DFT results

[r2SCAN] LiSr6Al6TaO18 (space group R-3): ΔEf = -3.20 eV per atom
[r2SCAN, with independent particles] As1 Bi1 O1 (space group P2_1/m, no. 11): film extinction coefficient at 365 nm = 2.39, Re(ñ) of the film at 365 nm = 3.19
[r2SCAN] K3WN3 (space group Cmcm), (100) surface: valence band maximum below the vacuum level = 1.65 eV
[r2SCAN+rVV10] In4SeS3 (space group P63/mmc): shear modulus = 16 GPa, E = 41 GPa
[Meep, on r2SCAN+rVV10] Ga1 Os2 Ta1 (space group Fm-3m, no. 225): photomask dense-line image contrast = 92.0 %, best focus (BF) difference between two pitches on the photomask = 7.9 nm
[HSE06, on the structure from r2SCAN+U] orthorhombic YFeO3 (space group Pnma): ion-clamped dielectric constant = 4.97
[r2SCAN] Al6 Hg1 O14 Sr4 (space group I-42m, no. 121): magnetic moment per atom = 0.00 μB per atom
[r2SCAN+rVV10] In1 Mg2 Sb1 Te2 (space group P3m1, no. 156): volume per atom = 34.0 Å³/atom
[r2SCAN+U] O6 Sr1 W2 (space group C2/m, no. 12) (remark: the magnetic order is undecided): largest local moment = 0.45 μB, magnetization = 0.18 T, ferromagnetic stabilization energy relative to the lowest competing magnetic order = 0.0 meV per magnetic atom
[r2SCAN] Ag1 Au1 Pd1 (space group Cmmm, no. 65): theoretical density = 13.80 g/cm³, E_hull (compound itself excluded from the hull) = -3 meV per atom, cohesive energy Ec = 3.57 eV per atom, N(EF) = 0.31 per eV per atom
[PBEsol] Fr2 O3 Si1 (11-2) (space group C2/m, no. 12): surface energy per unit area = 0.21 J/m2
[r2SCAN] Ba1 La2 Mn1 S5 (space group I4/mcm, no. 140): shear modulus = 32 GPa, E = 81 GPa
[HSE06] chromium difluoride (space group P4_2/mnm, no. 136): largest local moment = 3.15 μB, magnetization = 0.00 T, ferromagnetic stabilization energy relative to the lowest competing magnetic order = -9 meV per magnetic atom; vs expt.: CrF2 (monoclinic distorted rutile, P21/c): ordered moment 3.6 μB (for Cr, neutron powder diffraction)
[r2SCAN] N3 Sc2 Ti1 (space group C2/m, no. 12): ΔEf = -2.08 eV per atom
[HSE06] Cs2 I4 O11 (space group P2_1, no. 4): theoretical energy gap = 4.63 eV
[r2SCAN+DMFT at 600 K with no U on the anions, paramagnetic, at long wavelengths] O4 Ta1 V1 (space group Cmmm, no. 65), double counting: following, bands: r2scan, kelvin: 600, wavelength: 633: n(ω→0) from DMFT = 2.45